Simulation summary

At the r2SCAN level, a neutral Sb-on-Ge antisite ($\mathrm{Sb_{Ge}}$) in a sheet of Ge$_2$Sb$_2$Se$_5$ (supercell of 36 atoms) shows a vacuum work function of 4.22 eV.
According to PBEsol, a (100) film of Ni2GeSi (about 9 Å thick, with Pt for the outermost Ge) has a vacuum work function of 5.16 eV.
According to BLYP, a rhombohedral AuAg$_3$(11$\bar{2}$0) slab (No. 166) (7.2 Å thick layer) has a vacuum work function of 3.93 eV.
At the LDA level, an orthorhombic CoNi$_2$Si$_6$(110) slab (No. 71) (9.3 Å thick layer) shows a vacuum work function of 5.07 eV.
According to PBEsol, a rhombohedral Ba$_2$N(11$\bar{2}$0) slab (No. 166) (7.9 Å thick layer) has a vacuum work function of 1.99 eV.
According to r2SCAN, a (001)-cut slab of Ag (around 10 angstroms thick, outermost silver swapped out for indium) has a vacuum work function of 4.19 eV.
At the rev-vdW-DF2 level, a tetragonal RuPdZnPb(110) slab (No. 99) (6.8 Å thick layer) shows a vacuum work function of 4.57 eV.
According to PBE, a monoclinic ordered Sc$_{0.8}$Al$_{0.2}$N(100) slab (No. 12) (9.1 Å thick layer) has a vacuum work function of 3.37 eV.
At the PBEsol level, a (100)-cut slab of LiNiP (around 8 Å in thickness, indices relative to the ordered structure's axes) shows a vacuum work function of 4.42 eV.
According to PBEsol, a tetragonal Mg$_2$SnSiN$_4$(100) slab (No. 82) (7.1 Å thick layer) has a vacuum work function of 5.42 eV.
At the r2SCAN level, a hexagonal MoRu$_3$(0001) slab (No. 194) (10.7 Å thick layer) shows a vacuum work function of 4.61 eV.
According to MS2, the (010) surface of Pb2Si (Imm2) (6.9 Å film) (remark: doubtful: the cells may differ in a second way, such as a distortion that only some of them made, so their differences needn't come from the stated change) has a vacuum work function of 3.87 eV.
According to WC, a (100) film of CoP (about 8 Å thick) has a vacuum work function of 4.90 eV.
According to PBE, the (0001) surface of dhcp La (P63/mmc) (9.1 Å film) has a vacuum work function of 3.08 eV. When La (P63/mmc) is measured, the work function is 3.5 eV (photoelectric measurement).
At the PBEsol level, Al substituting for Ge (next to 2 S and 1 Se) in a sheet of Ge2SSe (12.5% Al) (remark: doubtful) shows a vacuum work function of 3.42 eV.
At the PBE level, a TiN(110) slab (7.5 Å thick layer) shows a vacuum work function of 3.05 eV. In the lab, TiN (Fm-3m) shows a work function of 3.74 eV (approximate value).